DFT results

formula  space group  system  lab value  method  result
(110) Ga2YLa surface  P4/mmm  film 5.1 angstroms in thickness  -  r2SCAN+SOC  density of states within about 0.2 eV of the Fermi level 0.778 states/eV per atom
(0001) BiYO3 surface  R-3  film 9.8 angstroms in thickness  BiYO3 (defective fluorite-type cubic, Fm-3m): smallest direct gap 3.6 eV (film, spectroscopic ellipsometry and optical transmission)  HSE06 hybrid DFT  theoretical band gap 3.87 eV